Simulation summary

Q: What does LDA give for Cd2SSe in R3m?
A: The volume is 25.3 Å³/atom.

Q: What does PBE give for Na2 S1 in P6$_3$/mmc?
A: The volume is 21.0 Å³/atom.
In experiments on Na2 S1 (Fm-3m), the volume is 23.39 Å³/atom (diffraction).

Task: estimate the MACE-MPA-0 (machine-learned potential) result for tetragonal perovskite SrZrO$_3$ (-1% uniaxial strain along [110]).
Answer: volume 14.3 Å³/atom
In experiments on unstrained SrZrO3 (Pnma), the volume is 13.79 Å³/atom (diffraction).

Q: What does PBEsol give for Ni4Cu5Sn3 in P3m1?
A: The volume is 13.2 Å³/atom.